crystal & symmetry & theory & average volume per atom [A^3/atom] & measured \\
\hline
Al$_5$P$_2$As$_3$ & I$\bar{4}$m2, tetragonal & PET-MAD-S 1.6 (machine-learned potential) & 21.9 & - \\
Au & Im-3m & PBEsol & 17.0 & Au (Fm-3m): volume = 16.96 Å³/atom (diffraction) \\
ScMn$_2$AlC & P4/mmm, tetragonal & MACE-MPA-0 (machine-learned potential) & 13.2 & - \\
C54 TiSi2 & Fddd & PET-OMAD-S (machine-learned potential) & 13.8 & volume = 14.14 Å³/atom (diffraction) \\
aluminium sulfide & R$\bar{3}$c, rhombohedral & PET-OMat-S (machine-learned potential) & 17.5 & - \\
AuCuSn$_2$ & P312, trigonal & PET-OMAD-S (machine-learned potential) & 20.4 & - \\
PbSiGe2 & R3m & PBE & 27.3 & - \\
h-MgO & P63/mmc & MACE-MPA-0 (machine-learned potential) & 11.2 & MgO (Fm-3m): volume = 9.33 Å³/atom (diffraction) \\
In$_8$P$_3$As$_2$Sb$_3$ & Pm, monoclinic & PBEsol & 29.4 & - \\
Mg$_3$ZnO$_4$ & Pm$\bar{3}$m, cubic & RPBE & 10.2 & - \\
TaGa$_2$Ag & Fmmm, orthorhombic & LDA & 15.9 & - \\
BaSrHf2O6 & I-42m & MACE-MPA-0+D3(BJ) (machine-learned potential) & 14.2 & - \\
Pd2Pt2GeSi3 & Pm & PBEsol & 15.0 & - \\
SnGeSSe$_3$ & Pm, monoclinic & r²SCAN+D3(BJ) & 23.7 & - \\
quartz (silica) & P3$_1$21, trigonal & PBE & 13.4 & volume = 12.58 Å³/atom (diffraction) \\
D022 titanium trialuminide & I4/mmm, tetragonal & LDA & 15.1 & - \\